First-principles data

[optB88-vdW] intermetallic ZrGaTl2 in I4/mmm, #139 (remark: without LO-TO splitting): ω_max(Γ) = 142 cm⁻¹
[DFT-r2SCAN] silver aluminum tin telluride AgAlSnTe4 in I-4, #82: m_h* (harmonic average over directions) = 0.270 m_0
[r2SCAN+D4] zinc blende GaSb, +1% (001) biaxial strain: energy relative to the unstrained structure = 1.547 meV per atom, average in-plane normal stress (+ tensile, − compressive) = 0.868 GPa
[optB88-vdW] strontium palladium arsenide SrPdAs in P63/mmc, #194: ΔH_f = -1.0 eV per atom
[DFT-r2SCAN] GaAl3N3P in Cm, +1.5% biaxial strain in the (010) plane: a = 12.35 Å, b lattice parameter = 3.281 Å, cell parameter along the c axis = 5.824 Å, density ρ = 3.535 g/cm3, mean nearest-neighbor separation = 1.972 Å, shortest P–X distance (X in the first shell) = 2.215 Å
[DFT (LDA)] intermetallic MgIrGa in I4mm, #107, +2% (001) biaxial strain (remark: without LO-TO splitting): ω_max(Γ) = 335 cm⁻¹
[HSEsol] calcium niobium oxide CaNb2O6 in C2/m, #12: calculated bandgap energy = 5.3 eV
[DFT-r2SCAN] intermetallic NbAuLi in Cmme, #67, at a pressure of 6 GPa (remark: without LO-TO splitting): ω_max(Γ) = 454 cm⁻¹
[DFT-HSE06] Si2N2O in Cmc21, +3.38% shear strain between [001] and [100]: calculated smallest direct gap = 6.560 eV
[TPSS] Ba1 I1 S1 in Immm, #71: average volume per atom = 40 Å^3/atom
[DFT-HSE06] In3Al2P5 in I-4m2: calculated smallest direct gap = 2.056 eV [experimental value: In3Al2P5 (alloy, P63mc): band gap 2.23 eV (nanostructure, 300 K, photoluminescence)]
[DFT-r2SCAN] Ge5 Pb1 Si2 in Pmm2, #25: average volume per atom = 24 Å^3/atom
[DFT-HSE06] Cs2AuBr in P4/mmm, on the lattice of Cs2AuCl: mean nearest-neighbor separation = 3.696 Å, mean bond length between the Br site and its 8 nearest neighbours = 3.686 Å
[DFT-HSE06] As2 Ga3 In1 Sb2 in Pm, #6: calculated bandgap energy = 0.4 eV
[GFN1-xTB (tight binding)] palladium cobalt silicide PdCo3Si4 in R3, #146: average volume per atom = 12 Å^3/atom
[DFT-HSE06] lanthanum palladium nickel phosphide LaPdNiP2 in I-4m2, #119 (remark: without LO-TO splitting): ω_max(Γ) = 360 cm⁻¹